Simulation summary

We ran r2SCAN on the (0001) face of hexagonal indium titanium nitride (InTi4N3) [P6_3/mmc] and found that its E_surf is 1.78 J/m^2.

We ran HSE06 on scheelite-type barium tungstate [I4_1/a] and found that its calculated VBM–CBM gap is 6.42 eV.

When double perovskite strontium aluminum tantalate is calculated with r2SCAN, the ρ is 6.74 g cm⁻³, the energy above the convex hull of competing phases is -55 meV/atom and the cohesive energy (E_coh) is 6.59 eV atom⁻¹.

We ran phonons at Γ and the response to a field (r²SCAN+rVV10) on orthorhombic barium yttrium copper telluride (BaYCuTe3) [Cmcm] and found that its ε_static as supplied to AMSET is 15.5 and its effective polar-mode energy E_po is 18 meV.

We ran the Boltzmann equation for a metal (on r²SCAN's electron-phonon coupling, with PBEsol's spin-orbit correction) on ZrTa4N [I4/mmm] (spin-orbit: if heavy) and found that its phonon-limited electrical resistivity at 300 K (r2SCAN, including any spin-orbit correction) is 25.64 micro-ohm cm, its lowest principal value of ρ_e-ph at 300 K from r2SCAN with any correction for spin-orbit interaction is 21.16 micro-ohm cm, its ρ_max/ρ_min over directions (r2SCAN, SOC-corrected where applicable) is 2.10, its electron mean free path λ at 300 K (r2SCAN, with any SOC correction) is 3.8 nm, its τ_Drude (300 K, r2SCAN, SOC-corrected where applicable) is 7.2 fs and its 300 K resistivity of 8-nm-wide square nanowires from r2SCAN, corrected for spin-orbit interaction where applicable is 29.4 micro-ohm cm.

We ran r2SCAN on cubic molybdenum nickel silicide (Mo12NiSi3) [Fm-3] and found that its formation enthalpy is -0.24 eV atom⁻¹.

When orthorhombic magnesium mercury telluride (Mg2HgTe3) [Imm2] is calculated with r2SCAN, the cell volume per atom is 34.3 Å³/atom.

When orthorhombic Fe2DySiC [Cmcm] is calculated with r2SCAN, the cell volume per atom is 13.5 Å³/atom.

When rhombohedral CaGe3Se4(11-20) [R3m] is calculated with r2SCAN, the valence band maximum below the vacuum level is 4.83 eV.

When orthorhombic manganese vanadium oxide (MnV2O5) [Cmcm] (temperature: 300) is calculated with HSE06, the HSE06-BTE ratio of four-phonon to total scattering for heat-conducting modes at T = 300 K is 19.1 % and the κ-weighted median phonon MFP (HSE06, BTE, 300 K) is 23.2 nm.

When rhombohedral copper(I) selenocyanate (CuSeCN) [R3m] is calculated with HSE06, the calculated VBM–CBM gap is 3.08 eV.

When orthorhombic intermetallic ZrSn2 [Fddd] is calculated with Ziman's formula (on r²SCAN's electron-phonon coupling, with PBEsol's spin-orbit correction), the phonon-limited TCR at 300 K (r2SCAN, including any SOC correction) is 0.354 % per K.

When monoclinic magnesium cadmium sulfide (Mg2CdS3) [Cc] is calculated with r²SCAN+rVV10, the bulk elastic modulus is 61 GPa.

We ran r²SCAN+rVV10, harmonic on orthorhombic Li2KBO3 [Pnma] and found that its ω_min over q-points that double the primitive cell (vdW-corrected r2SCAN, ω < 0 for imaginary modes) is 20.6 cm-1, its max. phonon frequency at q = 0 (r2SCAN, without NAC) is 1335 cm-1, its softest optical mode frequency at the Γ point (r2SCAN, negative for an unstable mode) is 25 cm-1, its phonon DOS centroid (r2SCAN) is 473 cm-1, its ZPVE (r²SCAN) is 87.9 meV/atom and its ω_upper/ω_lower of the lowest phonon gap (r2SCAN+vdW, 1 for no gap) is 1.07.

We ran linear response in r²SCAN on monoclinic scandium titanium nitride (Sc5TiN6) [C2/m] and found that its electron-phonon coupling constant λ is 0.25.

When CuAu-ordered copper gallium sulfide [P-4m2] is calculated with derived from AMSET without the carriers' screening of phonons (r²SCAN's bands fitted to HSE06's, with spin-orbit coupling), and from the phonons' Boltzmann equation (r²SCAN), the peak n-type ZT at 600 K with the lattice thermal conductivity scaled from 300 K is 0.063.

When Heusler AlHfNi2 is calculated with LDA, the formation enthalpy is -0.66 eV atom⁻¹. Measurements on it find a formation enthalpy of -232.8 kJ/mol, or -0.6032 eV/atom (high-temperature direct synthesis calorimetry).

When AlSiCN [Pca21] (wavelength: 405, thickness: 400, diameter: 20, bias: 0.8, gap: HSE06, bands: semilocal) is calculated with AMSET (on r²SCAN's bands), the electron mobility in the photodiode is 730.1 cm²/Vs and the hole drift mobility in the photodiode is 151.1 cm²/Vs.

We ran r²SCAN, initial state alone on tetragonal hafnium titanium oxide (Hf2TiO6) [P4_2/mnm] (element: O) and found that its mean initial-state O 1s core-level binding energy is 526.67 eV and its maximum O 1s BE difference between sites (initial-state estimate) is 0.16 eV.

We ran strained cells' levels (r²SCAN, without spin-orbit coupling) on hexagonal magnesium molybdenum oxide (Mg2Mo3O8) [P6_3mc] and found that its conduction-band deformation potential is 0.4 eV.

When V6NiGe [Pm-3] is calculated with r2SCAN, the cell volume per atom is 12.9 Å³/atom.

We ran Ziman's formula (on r²SCAN's electron-phonon coupling, with PBEsol's spin-orbit correction) on orthorhombic Ta4SiC2 [Cmcm] and found that its relative temperature coefficient of the electron-phonon resistivity, d(ln ρ)/dT, at 300 K is 0.388 % per K.

When tetragonal Cu3SbTe4 [I-42m] is calculated with Boltzmann equation in r²SCAN, the fraction of the phonon thermal conductivity carried by interband tunneling at 300 K (r2SCAN BTE) is 1.58 % and the r2SCAN BTE mode-averaged phonon linewidth normalized by frequency at 300 K is 1.50 %.

When tetragonal magnesium cadmium sulfide (MgCdS2) [P-4m2] is calculated with HSE06, the magnetization M is 0.00 μB/atom.

When MnGa2S4 [I-4] is calculated with r²SCAN+rVV10, the formation enthalpy is -0.92 eV atom⁻¹.

When tetragonal strontium gallium tantalate (Sr2GaTaO6) [I4/m] is calculated with HSE06, the magnetization M is 0.00 μB/atom.

We ran r²SCAN+rVV10 on CdSc2O4 [Fd-3m] and found that its cell volume per atom is 12.9 Å³/atom.

When hexagonal potassium copper telluride (KCuTe) [P6_3/mmc] is calculated with derived from AMSET without the carriers' screening of phonons (r²SCAN's bands fitted to HSE06's, with spin-orbit coupling), and from the phonons' Boltzmann equation (r²SCAN), the peak n-type ZT at 600 K with the lattice thermal conductivity scaled from 300 K is 0.16.

We ran strained cells' stresses (r²SCAN+rVV10) on Ag2MgGeTe4 [I-4] and found that its longitudinal elastic constant c_l (input to AMSET) is 62 GPa.

When CaMn2F6 [P42/mnm] is calculated with r²SCAN+U, the modulus of rigidity is 27 GPa and the Young's modulus (Y) is 75 GPa.

We ran r2SCAN on orthorhombic titanium molybdenum boride (TiMoB2) [Amm2] and found that its fraction of the positive contribution to thermal expansion canceled by modes with negative Grüneisen parameters at 300 K (r2SCAN) is 0.00 %, its r2SCAN full-QHA average linear CTE at 300 K is 5.2 ×10⁻⁶ K⁻¹ and its per-kelvin thermal expansion mismatch stress on a silicon wafer (using the r2SCAN expansivity) is 1.65 MPa/K.

When hexagonal barium tantalum sulfide (BaTaS3) [P6_3/mmc] is calculated with r2SCAN, the magnetization M is 0.00 μB/atom.